Calculated properties

| crystal | space group | system | method | remark | calculated band gap Eg [eV] | lab value |
|---|---|---|---|---|---|---|
| hexagonal hafnium vanadium phosphide HfV6P4 | P-6m2 | - | DFT (PBEsol) | - | 0.00 | - |
| monoclinic C22H18B2 | P21/c | at 4 GPa | r2SCAN+D3(BJ) | - | 1.91 | - |
| trigonal ordered Cs1.5Rb1.5Bi | P3m1 | +1.6% biaxial strain in the (0001) plane, other dimensions held | r2SCAN meta-GGA | - | 0.18 | - |
| TaAs | P63/mmc | - | rev-vdW-DF2 | - | 0.00 | - |
| 4H-silicon carbide | P63mc | +4.5% shear strain between [1-100] and [11-20] | DD-r2SCANH | - | 3.03 | unstrained SiC (4H, P63mc): band gap = 3.25 eV (indirect) |
| VSe | Cmcm | +3% uniaxial strain along [010], other dimensions held | DFT (PBEsol) | - | 0.31 | - |
| tetragonal ordered Ba1.5Sr0.5NiSbO6 | P-4m2 | on the lattice of Ba3SrNi2Bi2O12 | HSE06 hybrid DFT | - | 0.00 | - |
| trigonal lead nickel bromide PbNi2Br6 | P-31m | - | PBEsol+DMFT | - | 3.75 | - |
| triclinic C8H8OSe2 | P-1 | at 0.5 GPa | rVV10 | doubtful: the cell isn't fully relaxed | 1.63 | - |
| Mo4Cr3WMn4Al4 | P-43m | - | TM | - | 0.00 | - |
| CoPt2Cu | P4/mmm | - | rSCAN | - | 0.00 | - |
| trigonal ordered Ga0.875Al0.125Se0.625S0.375 | P3m1 | +6.75% shear strain between [1-100] and [11-20] | MS2 | - | 1.40 | - |
| trigonal lead manganese fluoride PbMn2F6 | P-31m | no spin | DFT-LDA | - | 0.00 | - |
| CaSnN2 | P4/nmm | - | MGGAC | - | 1.25 | CaSnN2 (R-3m): band gap = 2.3 eV (UV-vis diffuse reflectance) |
| chalcopyrite cadmium germanium arsenide | I-42d | at 2 GPa | HSE12s | - | 0.75 | CdGeAs2 (chalcopyrite, I-42d) at ambient pressure: band gap = 0.55 eV |
| tetragonal Nb-Ir-Ga compound Nb5IrGa2 | I4/mmm | - | r2SCAN+SOC | - | 0.00 | - |
| Pd6Au5In | P2/m | - | HSE06 hybrid DFT | - | 0.00 | - |
| antifluorite dimagnesium carbide | - | -2.25% biaxial strain in the (001) plane | HSE06 hybrid DFT | - | 1.36 | - |
| rhombohedral scandium nickel oxide ScNiO3 | R3c | - | HSE06 hybrid DFT | - | 0.00 | - |
| orthorhombic AgZnCdTlS4 | Ama2 | - | AM05 | - | 0.48 | - |
| orthorhombic thorium thallium copper selenide ThTlCuSe3 | Cmcm | - | HSE06 hybrid DFT | - | 2.44 | - |
| tetragonal Nb-W compound NbW7 | P4/mmm | +2.4% uniaxial strain along [110] | DFT-LDA | - | 0.00 | - |
| monoclinic C6H8N2O3 | C2/c | at 1.5 GPa | HSE06+D3(BJ) | - | 4.48 | - |
| triclinic C10H24Cu2N4O8 | P-1 | at 2 GPa | r2SCAN+D3(BJ) | not the ground state; doubtful: two programs disagree under rVV10 | 1.19 | - |